Computed values

ordered KCl0.8I0.2 (space group C2/m, no. 12) was studied in HSE06@PBE, where its theoretical largest energy gap near the Fermi level equals 4.519 eV and its theoretical E_gap (HOMO-LUMO) equals 4.519 eV.

Within r2SCAN, an As_S center (site 1 of 6) in ordered Hg0.5Zn0.5S (space group P3m1, no. 156) (on 1 of 18 sublattice sites) is found to have a theoretical largest energy gap near the Fermi level of 0.321 eV and a theoretical E_gap (HOMO-LUMO) of 0.000 eV.

Within optB86b-vdW, a neutral F interstitial in wurtzite ZnS (space group P63mc) (36-atom cell) is found to have a theoretical largest energy gap near the Fermi level of 2.094 eV and a theoretical E_gap (HOMO-LUMO) of 0.000 eV. Experimentally, undoped ZnS (2H, P63mc) has a band gap of 3.91 eV (2 K, gap at Gamma).

Within r2SCAN+D3(BJ), ordered Mg0.75Zn0.25O (space group Cmmm, no. 65) is found to have a theoretical largest energy gap near the Fermi level of 4.210 eV and a theoretical E_gap (HOMO-LUMO) of 4.210 eV.

Within BLYP, a neutral Mg vacancy (site 2 of 2) in Mg2TiGeO6 (space group R3) (40-atom cell) is found to have a theoretical largest energy gap near the Fermi level of 3.160 eV and a theoretical E_gap (HOMO-LUMO) of 0.000 eV.

AgInPCl (space group Cm) (under +4.5% of biaxial strain in the (10-10) plane (on the ordered crystal's own axes)) was studied in PW91, where its theoretical largest energy gap near the Fermi level equals 0.642 eV and its theoretical E_gap (HOMO-LUMO) equals 0.642 eV.

ordered Sn0.25Ge0.75Te (space group Cm, no. 8) was studied in PBE, where its theoretical largest energy gap near the Fermi level equals 0.405 eV and its theoretical E_gap (HOMO-LUMO) equals 0.405 eV.

A Si_Ge^× center in ordered Ge1.5Si1.5N4 (space group R3, no. 146) (28 atoms/cell) was studied in PBE, where its theoretical largest energy gap near the Fermi level equals 3.121 eV and its theoretical E_gap (HOMO-LUMO) equals 3.121 eV.

chalcopyrite BeSnAs2 (space group I-42d) was studied in PBEsol, where its theoretical largest energy gap near the Fermi level equals 0.596 eV and its theoretical E_gap (HOMO-LUMO) equals 0.596 eV.

A Hf_Zr center in reidite (ZrSiO4) (space group I41/a, no. 88) (on 1 of 4 sublattice sites) was studied in HSE06@PBE, where its theoretical largest energy gap near the Fermi level equals 6.477 eV and its theoretical E_gap (HOMO-LUMO) equals 6.477 eV. Experimentally, undoped ZrSiO4 (I41/amd) has a band gap of 7.1 eV (estimate from synchrotron-excited luminescence spectra).

B3 AlP was studied in PBEsol, where its theoretical largest energy gap near the Fermi level equals 1.453 eV and its theoretical E_gap (HOMO-LUMO) equals 1.453 eV. Experiment gives it a band gap of 2.45 eV (zincblende, 298 K, indirect).

A Zn_Al center in GaAlPAs (space group Pmm2, no. 25) (x_Zn = 25%) was studied in MS2, where its theoretical largest energy gap near the Fermi level equals 1.247 eV and its theoretical E_gap (HOMO-LUMO) equals 0.000 eV.